Benchmark for C7H6ClNS (P-1)

### Volume
| source | value | notes |
|---|---|---|
| r2SCAN+rVV10 | 11.02 Å³/atom | calculated |
| experiment | 11.88 Å³/atom | 294 K, diffraction |